First-principles data

α′-CoFe, under uniaxial strain of +0.8% in the [001] direction
functional: PBEsol
volume: 11.0 Å³ per atom
lab value: unstrained CoFe (Pm-3m): volume 11.66 Å³/atom (diffraction)

HgInAsSe (R3m)
functional: PBEsol
remark: without LO-TO splitting
top optical phonon: 215 cm⁻¹

Sb3Se4 (R-3m), -2.4% uniaxial strain along [11-20]
functional: vdW-DF
volume: 30.6 Å³ per atom

C₂₀H₁₇N₃O₃ (No. 1), P = 1.5 GPa
functional: LDA
remark: doubtful
mean electron mass: 4.10 electron masses